According to r²SCAN+rVV10, BaSn3 (space group P63/mmc) has a ΔHf of -0.54 eV atom⁻¹. As measured, it has a formation enthalpy of -189 kJ/mol, or -0.49 eV/atom (from Ba and grey Sn).
According to HSE06, Li3BiZn2O6 (space group C2/m) has a ΔHf of -1.51 eV atom⁻¹.
At the r2SCAN level, Li6Zr4S11 (space group P-1) shows a ΔHf of -1.71 eV atom⁻¹.
At the r2SCAN level, ZrMoTc2 (space group Fm-3m) shows a ΔHf of -0.26 eV atom⁻¹.
According to r2SCAN, ThUB24 (space group P4/mmm) has a ΔHf of -0.26 eV atom⁻¹.
According to r²SCAN+rVV10, In2AsSeI (space group Pmn21) has a ΔHf of -0.53 eV atom⁻¹.
At the r2SCAN level, Zr3Ti3RuBi2 (space group P-62m) shows a ΔHf of -0.39 eV atom⁻¹.
According to optB86b-vdW, Zr5HTe4 (space group I4/m) has a ΔHf of -0.85 eV atom⁻¹.
According to HSE06+D3, AgAuBr2 (space group Pccm) has a ΔHf of -0.21 eV atom⁻¹.
According to r2SCAN, Na2SrGeO4 (space group I-42m) has a ΔHf of -2.22 eV atom⁻¹.
According to PBEsol, Na2AgPb (space group F-43m) has a ΔHf of -0.09 eV atom⁻¹.
According to r²SCAN+D4, LiAu2PS4 (space group I222) has a ΔHf of -0.47 eV atom⁻¹.
According to r²SCAN+rVV10, BaP2 (space group P21/c) has a ΔHf of -1.02 eV atom⁻¹.
According to r2SCAN, W3Pt (space group P21/m) has a ΔHf of -0.09 eV atom⁻¹.
According to LDA, YNiAl4 (space group Cmcm) has a ΔHf of -0.60 eV atom⁻¹. Experimentally, it has a formation enthalpy of -327 kJ/mol (high-temperature direct synthesis calorimetry).
According to r²SCAN+rVV10, InNbF6 (space group R-3) has a ΔHf of -3.00 eV atom⁻¹.
At the r²SCAN+rVV10 level, uranyl metavanadate (space group Pnma) shows a ΔHf of -2.78 eV atom⁻¹.
At the PBEsol level, LaNi4Sn (space group P-6m2) shows a ΔHf of -0.31 eV atom⁻¹.
According to r2SCAN, HgGaF4 (space group P-1) has a ΔHf of -2.37 eV atom⁻¹.
At the r²SCAN+rVV10 level, TiAuAl (space group P63/mmc) shows a ΔHf of -0.55 eV atom⁻¹.
According to r2SCAN, NaAlP2S6 (space group Fdd2) has a ΔHf of -0.78 eV atom⁻¹.
According to vdW-DF-cx, ZrSiS4 (space group C2/m) has a ΔHf of -1.09 eV atom⁻¹.
At the r²SCAN+rVV10 level, Cd3I4Br2 (space group Pmmn) shows a ΔHf of -0.80 eV atom⁻¹.
At the r2SCAN level, Ba2Nb3VO12 (space group P1) shows a ΔHf of -3.03 eV atom⁻¹.